First-principles data

compound  symmetry  system  expt.  functional  remark  result
HfTi$_{2}$MoN$_{4}$  P3m1  at 4.5 GPa  -  PET-MAD-S 1.6 (machine-learned potential)  -  volume 9.9 Å³/atom
In3GaAl2P6  P3m1  -  -  DFT (LDA)  without LO-TO splitting  top optical phonon 455 cm-1
ordered AgTa$_{0.5}$Nb$_{0.5}$O$_{3}$  C2  -  -  DFT (PBE)  -  hole mass (harmonic mean over directions) 1.424 m_e
BaCuGaP$_{2}$  I$\bar{4}$m2  -1% uniaxial strain along [100]  -  DFT (PBEsol)  doubtful  mean transverse strain 0.277 %
Ba3Ti2ZrO9  Amm2  -  -  DFT (PBE)  -  mean electron mass 0.82 m_e
FePt$_{3}$Pd$_{2}$  Pmmm  -  -  EAM (force field)  -  volume 14.2 Å³/atom
AuBr  P4$_{2}$/ncm  -0.8% biaxial strain in the (001) plane  -  SevenNet-0+D3(BJ) (machine-learned potential)  -  energy relative to the unstrained cell 0.413 meV/atom; mean in-plane stress, positive in tension -0.317 GPa
HfNbAlC  P$\bar{6}$m2  P-6m2 order with 33% unlike pairs  -  r²SCAN+SOC  doubtful: it includes the strain energy of another functional's geometry  energy of formation -0.72 eV/atom
FeCo2Si6  P-3m1  -  -  DFT (PBEsol)  -  volume 12.6 Å³/atom
β-Co  -  -  C12 160 GPa (298 K), C44 92 GPa (298 K), Poisson's ratio 0.337 (β (fcc), 298 K); Co (P63/mmc): plasma energy 3.97 eV (Drude fit by eye to infrared optical constants), product of resistivity and mean free path 12.2 10⁻¹⁶ Ω m² (film, by Fuchs' model, Fuchs-Sondheimer fit of resistivity against thickness); Co (cubic close-packed (fcc), nanocrystalline, Fm-3m): ordered moment 1.8 μB (film, 21.6 nm, for Co, 300 K, SQUID magnetometry)  DFT (LDA)  -  elastic constant C12 215.9 GPa; elastic constant C44 179.0 GPa; largest spin moment on one atom 1.519 μB; Drude plasma energy (mean over directions) 7.435 eV; resistivity times mean free path, ρλ (mean over directions) 4.365 10⁻¹⁶ Ω m²; Poisson's ratio (Hill average) 0.296
ScZnInO$_{4}$  R3m  +1% biaxial strain in the (0001) plane  -  DFT (PBEsol)  without LO-TO splitting  top optical phonon 602 cm-1
ordered Mg$_{0.8}$Cd$_{0.2}$O  I4/mmm  -  -  DFT (PBEsol)  -  mean electron mass 0.33 m_e
TiSi$_{2}$C$_{3}$  P3m1  -3% biaxial strain in the (0001) plane  -  DFT (PBEsol)  -  mean electron mass 0.65 m_e
Li$_{3}$Co$_{2}$VO$_{6}$  C2/m  -3% uniaxial strain along [010], other dimensions held  -  DFT (PBEsol)  -  largest spin moment on one atom 1.501 μB; energy relative to the unstrained cell 8.901 meV/atom; uniaxial stress, positive in tension -11.28 GPa
B2 MgAu  Pm-3m  -  -  DFT (PBEsol)  -  density of states within about 0.2 eV of the Fermi level 0.281 states/eV per atom; mean Fermi velocity 13.44 10⁵ m/s; shear modulus (Hill average) 32.50 GPa; Young's modulus (Hill average) 87.38 GPa; elastic constant C11 111.1 GPa; elastic constant C12 84.79 GPa
Ti$_{3}$V$_{2}$N$_{5}$  Immm  -  -  LAK  doubtful: it includes the strain energy of another functional's geometry  energy of formation -1.51 eV/atom
ordered SnS$_{0.25}$Se$_{0.75}$  Pm  -  -  DFT (LDA)  -  energy of formation -0.41 eV/atom
Ru$_{3}$Co$_{2}$Al$_{5}$  P2/m  +1% uniaxial strain along [100]  -  PW91  -  density of states within about 0.2 eV of the Fermi level 0.621 states/eV per atom
WSe3  P4/mbm  -  -  DFT (LDA)  -  volume 32.2 Å³/atom
GaGe  F$\bar{4}$3m  -  -  rSCAN  -  density of states within about 0.2 eV of the Fermi level 0.570 states/eV per atom; mean Fermi velocity 7.808 10⁵ m/s
VMoSe$_{4}$  P2$_{1}$/m  -  -  DFT (PBE)  -  density of states within about 0.4 eV of the Fermi level 0.434 states/eV per atom; spin polarisation near the Fermi level 9.53 %; largest spin moment on one atom 0.899 μB
Sr2ScNbO6  P4/mmm  -  -  MACE-MPA-0 (machine-learned potential)  -  shear modulus (Hill average) 84.19 GPa; Young's modulus (Hill average) 212.1 GPa; elastic constant C11 305.9 GPa; elastic constant C12 74.44 GPa; elastic constant C13 74.52 GPa; elastic constant C33 268.1 GPa
ordered CdSe$_{0.5}$S$_{0.5}$  P$\bar{4}$m2  -  -  DFT (PBE)  -  mean electron mass 0.09 m_e
rock-salt TiC  Fm-3m  -  -  WC  -  density of states within about 0.2 eV of the Fermi level 0.150 states/eV per atom
Ta2CSi  Pmc21  -  -  optB88-vdW  -  density of states within about 0.2 eV of the Fermi level 0.332 states/eV per atom
Ni$_{3}$Cu$_{4}$  C2/m  +1% uniaxial strain along [010]  -  DFT (PBEsol)  doubtful  density of states within about 0.2 eV of the Fermi level 0.839 states/eV per atom; spin polarisation near the Fermi level -13.56 %
BaNCSCl  P2$_{1}$/m  -  a = 5.886, b = 4.658, c = 8.644 Å (single crystal, single-crystal X-ray diffraction, on the paper's own axes)  DFT (PBE)  -  lattice constant a 5.887 Å; lattice constant b 4.647 Å; lattice constant c 8.975 Å; density 3.159 g/cm³; mean distance to the nearest neighbour 2.011 Å; β of the conventional cell 98.69 °
Rb$_{2}$PtSi$_{2}$  P$\bar{3}$m1  -  -  PET-OMat-S (machine-learned potential)  -  volume 41.7 Å³/atom
AuAgSn  R3m  -  -  PET-OMAD-S (machine-learned potential)  -  elastic constant C11 78.90 GPa; elastic constant C12 78.36 GPa; elastic constant C13 80.85 GPa; elastic constant C33 150.2 GPa; elastic constant C44 10.80 GPa
YGa$_{5}$N$_{6}$  P$\bar{3}$m1  -  -  revTPSS  doubtful  hole mass (harmonic mean over directions) 1.004 m_e
stannite-type Cu$_{2}$HgGeS$_{4}$  -  -  -  SevenNet-0 (machine-learned potential)  -  energy of formation -0.29 eV/atom
delafossite CuInO$_{2}$  R$\bar{3}$m  +0.8% biaxial strain in the (10-10) plane  -  PET-MAD-S 1.6 (machine-learned potential)  -  energy relative to the unstrained cell 1.414 meV/atom; mean in-plane stress, positive in tension 2.066 GPa